DFT results

formula  symmetry  system  method  isotropic aggregate VP [km/s]  aggregate shear-wave velocity VS [km/s]  θD from the mean sound velocity [K]  experiment
Ca3GeP  No. 221  -  SevenNet-0 (machine-learned potential)  5.461  3.083  324.4  -
Au7Ni  No. 225  -  PET-OMat-S (machine-learned potential)  3.037  0.918  120.9  -
hafnium oxide (HfO2)  No. 205  -  PET-MAD-S 1.6+D3(BJ) (machine-learned potential)  6.263  3.269  484.3  HfO2 (P21/c): Debye temperature 484 K (polycrystal, from elastic constants, from sonic-resonance elastic moduli)
Co4MoTi  No. 216  -  EAM (force field)  5.654  2.915  412.4  -
potassium chloride (KCl)  -  -  PET-OMAD-S (machine-learned potential)  3.899  2.194  232.9  longitudinal speed of sound 3.915 km/s (NaCl structure, polycrystal, derived from elastic constants and density, VRH average), transverse speed of sound 2.17 km/s (from the shear modulus and density), Debye temperature 235 K (calorimetric, limit T to 0 K)
C15 HfZn2  No. 227  -  PET-OMat-S (machine-learned potential)  4.361  2.506  325.3  Debye temperature 289 K (cubic Laves, MgCu2 type, calorimetric, low-temperature heat capacity)
CsCl-type cesium iodide  No. 221  -  PET-MAD-S 1.6 (machine-learned potential)  2.260  1.346  121.5  longitudinal speed of sound 2.225 km/s (CsCl type, 286 K, Hill average of single-crystal elastic constants, ultrasonic pulse), transverse speed of sound 1.276 km/s (CsCl type, 286 K, Hill average of single-crystal elastic constants, ultrasonic pulse), Debye temperature 102 K (from measurements near half the Debye temperature)
strontium zirconate (SrZrO3)  No. 221  under an applied pressure of 12 GPa  SevenNet-l3i5 (machine-learned potential)  7.759  4.206  582.3  -